Calculated properties

| formula | symmetry | case | measured | method | remark | result |
|---|---|---|---|---|---|---|
| trigonal Ge1 Si2 Sn1 | P3m1, no. 156 | under uniaxial strain of +1% in the [0001] direction | - | DFT (LDA) | - | mean density of states in a window of roughly ±0.2 eV centred on E$_F$ 0.109 states/eV per atom; strain-induced change in total energy 1.011 meV atom⁻¹; uniaxial stress (+ tensile, − compressive) 1.405 GPa |
| rhombohedral Ga1 O3 Sc1 | R-3, no. 148 | - | - | HSEsol | - | calculated E$_g$ (direct) 6.290 eV |
| rhombohedral As1 Li5 | R32, no. 155 | - | - | PET-MAD-S 1.6 (machine-learned potential) | - | single-crystal elastic constant C11 21.39 GPa; single-crystal elastic constant C12 27.40 GPa; single-crystal elastic constant C13 15.50 GPa; single-crystal elastic constant C33 46.09 GPa; single-crystal elastic constant C44 11.30 GPa |
| Al1 Sb1 | - | - | volume 28.86 Å³/atom (diffraction) | PBE+D3 | - | volume per atom 30 Å³ per atom |
| rhombohedral Hf1 Nb1 O8 Zr2 | R-3m, no. 166 | at 7.5 GPa | - | DFT-PBE | doubtful | mean density of states in a window of roughly ±0.4 eV centred on E$_F$ 0.313 states/eV per atom |
| trigonal Nb1 S3 Se1 W1 | P3m1, no. 156 | - | - | DFT (LDA) | - | mean density of states in a window of roughly ±0.2 eV centred on E$_F$ 0.456 states/eV per atom |
| alpha-cristobalite SiO$_2$ | - | under uniaxial strain of -2% in the [110] direction | unstrained SiO2 (quartz, P3121): band gap 9.0 eV (approximate) | DFT-PBE | - | calculated band gap E$_g$ 5.5 eV |
| CoP | P63/mmc | - | CoP (orthorhombic, Pnma): formation enthalpy -30 kcal/mol (298 K) | DFT-PBEsol | - | ΔE$_f$ -0.6 eV atom⁻¹ |
| cubic Ca1 Mo1 O6 Sr2 | Fm-3m, no. 225 | same cell size and shape as Ba$_2$CaMoO$_6$ | unstrained Ca1 Mo1 O6 Sr2 (P21/c): optical gap 2.7 eV (at room temperature, from the onset of optical absorption) | HSE06@PBE | - | calculated E$_g$ (direct) 3.908 eV |
| cubic F1 Hf1 N1 | F-43m, no. 216 | - | - | PET-MAD-S 1.6+D3(BJ) (machine-learned potential) | - | softest optical mode frequency at q = 0 (negative if unstable) 232.4 cm^-1 |
| tetragonal Ga1 Mn3 N1 | P4/mmm, no. 123 | - | - | AM05 | not the ground state | net spin moment 0.0 μB/atom |
| orthorhombic Hf2 O8 Si1 Sn1 | Immm, no. 71 | - | - | DFT-PBEsol | - | electron effective mass 0.37 m₀ |